LaTe3 (space group Cmcm) by PBEsol => intrinsic resistivity at 300 K 32 μΩ cm
antifluorite Li2S (space group Fm-3m) by r2SCAN => E_form -1.5 eV atom⁻¹; vs experiment: formation enthalpy -441.4 kJ/mol, or -1.525 eV/atom (298 K)
tetragonal Ta9IrSb2 (space group P-4m2) by r2SCAN+rVV10 => total magnetic moment per atom 0.0 μB per atom
trigonal Ca2Th4P5 (space group P-3m1), wavelength: 555, thickness: 200 by PBEsol, for the best-conducting or the mean polarisation => ħω_p of the lowest plasmon (most conductive polarisation or polarisation average) 1.48 eV
orthorhombic Li2PdO2 (space group Immm) by PBEsol => density 4.95 g/cm^3, energy above the convex hull of competing phases -15 meV per atom; vs experiment: density 4.85 g/cm³ (Li2CuO2 type, single crystal, X-ray density, single-crystal X-ray diffraction)
monoclinic CuMgInTe3 (space group Cm) by perturbation theory (r2SCAN) => electronic dielectric constant supplied to AMSET 8.5
Ti2TaC3 (space group P-3m1) by r2SCAN => r2SCAN resistivity of a square wire of width 8 nm at 300 K 32.0 μΩ cm
Cs4Pd (space group Cmcm) by r2SCAN+rVV10 (remark: the magnetic order is undecided) => total magnetic moment per atom 0.1 μB per atom